rock-salt RbBr (space group Fm$\bar{3}$m, no. 225), -1.5% biaxial strain in the (110) plane; LDA; theoretical smallest direct gap 4.205 eV [measured: unstrained RbBr (rock salt, Fm-3m): band gap = 7.2 eV (mostly low-temperature values)]
β-GaAlO$_3$, -2% biaxial strain in the (001) plane; PBEsol; lattice constant a 11.87 Å; lattice constant b 2.940 Å; lattice constant c 5.792 Å; density 4.891 g/cm³; mean distance to the nearest neighbour 1.801 Å; shortest distance from Al to its first shell of neighbours 1.756 Å
orthorhombic perovskite SrSnO$_3$ (space group Pnma, no. 62); MACE-MPA-0+D3(BJ) (machine-learned potential); energy of formation -2.52 eV per atom
GeSi9C2 (space group Pm), +2% uniaxial strain along [100], other dimensions held; PET-OMAD-S (machine-learned potential); energy relative to the unstrained cell 4.010 meV/atom; uniaxial stress, positive in tension 3.831 GPa
NaLaTi2O6 (space group P4/mmm), at 12 GPa; PET-OMAD-S (machine-learned potential); bulk modulus 237 GPa
Pb$_4$SSe$_2$Te (space group Pm, no. 6); r2SCAN+rVV10; hole mass (harmonic mean over directions) 0.197 m_e
WMoS2Te2 (space group P-6m2), -4.5% uniaxial strain along [1-100], other dimensions held; LDA; theoretical band gap 0.00 eV
YNbO$_4$ (space group P2$_1$, no. 4), at 1.5 GPa; PBEsol; longest distance from O to its first shell of neighbours 2.378 Å; change in volume -1.089 %
Cd$_5$ZnS$_3$Se$_3$ (space group P3m1, no. 156); revPBE; volume 27.3 Å³ per atom
B3 LiCl; rev-vdW-DF2; volume 20.6 Å³ per atom [measured: LiCl (Fm-3m): volume = 17.00 Å³/atom (diffraction)]
fcc Ir (space group Fm$\bar{3}$m, no. 225); rSCAN; volume 14.2 Å³ per atom [measured: volume = 14.15 Å³/atom (diffraction)]
WAl$_3$ (space group I4/mmm, no. 139); PBEsol; density of states within about 0.2 eV of the Fermi level 0.667 states/eV per atom; mean Fermi velocity 3.897 10⁵ m/s
FeRhGe (space group P-62m); PBEsol; energy of formation -0.23 eV per atom
Zr3Si3N8 (space group R3), +2.4% biaxial strain in the (0001) plane, other dimensions held; r2SCAN; energy relative to the unstrained cell 13.55 meV/atom; mean in-plane stress, positive in tension 7.623 GPa
Ni$_4$GeSi$_3$ (space group Pm, no. 6); LDA; energy of formation -0.54 eV per atom
tetragonal Sr$_2$MgWO$_6$; PBE (remark: doubtful); energy relative to the P4/mbm structure -186.5 meV/atom